DFT results

GGA-PBEsol gives orthorhombic Sc4GeSe3 [Cmmm, #65] a formation energy from the elements of -1.53 eV per atom.
SevenNet-l3i5 (machine-learned potential) predicts that monoclinic Li4NiPtSe4 [Cm, #8] has a formation energy from the elements of -0.81 eV per atom.
PET-OMAD-S (machine-learned potential) predicts that orthorhombic W3Mo5 [Imm2, #44] has a formation energy from the elements of 0.00 eV per atom.
SevenNet-l3i5 (machine-learned potential) gives Ti2CrRu [Fm-3m] a formation energy from the elements of -0.44 eV per atom.
PET-OMat-S+D3(BJ) (machine-learned potential) gives tetragonal InAgSe2 [P-42_1m, #113] a formation energy from the elements of -0.30 eV per atom. Experimentally, InAgSe2 (I-42d) has a formation enthalpy of -241.8 kJ/mol, or -0.6265 eV/atom.
GGA-PBEsol gives tetragonal Mg2NaAlTe4 [I-42m, #121] a formation energy from the elements of -0.71 eV per atom.
PET-OMAD-S (machine-learned potential) gives tetragonal Zr2TiSi2 [P4/mbm, #127] a formation energy from the elements of -0.93 eV per atom.
r²SCAN gives monoclinic FeCo3Au3 [Cm, #8] (remark: doubtful: it includes the strain energy of another functional's geometry) a formation energy from the elements of 0.13 eV per atom.
GGA-PBEsol gives tetragonal La2Rh4CoBi3 [P-4m2, #115] a formation energy from the elements of -0.38 eV per atom.
HSE predicts that Ti6CSb [R-3] has a formation energy from the elements of -0.50 eV per atom.
r2SCAN+rVV10 gives C5FeSe5 [C2/c] a formation energy from the elements of 1.01 eV per atom.
r2SCAN-L gives CaNi2Pd2Ga6 [Amm2] (remark: doubtful: it includes the strain energy of another functional's geometry) a formation energy from the elements of -0.48 eV per atom.
r²SCAN predicts that tetragonal TaNbCr4Mo2 [P-4m2, #115] has a formation energy from the elements of 0.23 eV per atom.
GGA-PBEsol gives orthorhombic La2Hg6SiGe [Amm2, #38] a formation energy from the elements of -0.37 eV per atom.
LDA gives HgZnSSe [R3m] a formation energy from the elements of -0.50 eV per atom.
RPA@r2SCAN gives tetragonal Na2TiWN4 [I-4, #82] a formation energy from the elements of -0.75 eV per atom.
PET-OMat-S (machine-learned potential) gives monoclinic BeZnHg4S2Se4 [Cm, #8] a formation energy from the elements of -0.37 eV per atom.
PET-OMAD-S (machine-learned potential) predicts that rhombohedral HfTa2Si2C5 [R3m, #160] has a formation energy from the elements of 0.02 eV per atom.
mBEEF predicts that orthorhombic Ni4Cu3Ag2 [Imm2, #44] (remark: doubtful: it includes the strain energy of another functional's geometry) has a formation energy from the elements of 0.19 eV per atom.
SevenNet-0+D3(BJ) (machine-learned potential) predicts that Sr2LuO3F [P4/nmm] has a formation energy from the elements of -3.38 eV per atom.
GGA-PBEsol predicts that orthorhombic NbV2C [Cmcm, #63] has a formation energy from the elements of -0.41 eV per atom.
GGA-PBEsol predicts that orthorhombic CoPdAs [Pnma, #62] has a formation energy from the elements of -0.37 eV per atom.
r²SCAN predicts that cubic Ni3Ag [Pm-3m, #221] has a formation energy from the elements of 0.26 eV per atom.
RPA@r2SCAN gives Li3LaAs2 [P-3m1] a formation energy from the elements of -1.12 eV per atom.
SCAN+rVV10 gives V4C2GaSn [P-6m2] (remark: doubtful: it includes the strain energy of another functional's geometry) a formation energy from the elements of -0.50 eV per atom.
PET-OMat-S (machine-learned potential) predicts that tetragonal Mo4TaN4 [I4/m, #87] has a formation energy from the elements of -0.47 eV per atom.
SevenNet-l3i5 (machine-learned potential) gives rhombohedral NaYSSe [R3m, #160] a formation energy from the elements of -1.78 eV per atom.
rVV10 predicts that triclinic C56H62Sn2 [P-1, #2] has a formation energy from the elements of -0.08 eV per atom.
MACE-MPA-0 (machine-learned potential) predicts that rhombohedral Ru2Ir2Co [R3m, #160] has a formation energy from the elements of 0.08 eV per atom.
GGA-PBEsol predicts that rhombohedral LiF2H [R-3m, #166] has a formation energy from the elements of -2.38 eV per atom. Measurements on it find a formation enthalpy of -942.5 kJ/mol, or -2.442 eV/atom (298.15 K, National Bureau of Standards evaluation of thermochemical data).
r2SCAN+D3(BJ) predicts that stannite-type Cu2CdGeTe4 (remark: doubtful: it includes the strain energy of another functional's geometry) has a formation energy from the elements of -0.20 eV per atom.
GGA-PBEsol gives tetragonal Ba2CuCl6 [I4/mmm, #139] a formation energy from the elements of -1.91 eV per atom.